| Crystal | Space group | System | Method | Result | lab value |
|---|---|---|---|---|---|
| AuNiTi$_{4}$ | P4/mmm | - | r²SCAN+rVV10 | mean atomic volume 15.6 Å3/atom | - |
| Ga2N | P63mc | - | LDA | mean density of states in a window of roughly ±0.2 eV centred on E$_{F}$ 0.148 states/eV per atom | - |
| Cd$_{4}$SeTe$_{5}$Zn$_{2}$ | P3m1 | (0001)-plane biaxial strain: -3% | BEEF-vdW | mean atomic volume 32.4 Å3/atom | - |
| WB$_{4}$ (tungsten tetraboride) | P6$_{3}$/mmc | - | HSE06 | mean atomic volume 8.2 Å3/atom | - |
| 1T-hafnium(IV) selenide | - | +1.5% (0001) biaxial strain, out-of-plane dimension fixed | HSE06+D3(BJ) | calculated minimum vertical band gap 2.200 eV | unstrained HfSe2 (1T, P-3m1): smallest direct gap 2.02 eV (reflectivity) |
| Cr$_{5}$Ga$_{2}$Hf | P$\bar{4}$m2 | - | PBEsol | frequency of the lowest Γ-point optical mode (negative values denote imaginary frequencies) 118.7 1/cm | - |
| AgCu$_{3}$Ni | R3m | - | EAM (force field) | G$_{H}$ 28.36 GPa; E$_{VRH}$ 78.78 GPa; stiffness matrix element C11 157.9 GPa; stiffness matrix element C12 92.99 GPa; stiffness matrix element C13 87.25 GPa; stiffness matrix element C33 220.5 GPa | - |
| Nb3V3AlSn | R3 | - | OFR2 | ΔE$_{f}$ -0.13 eV/atom | - |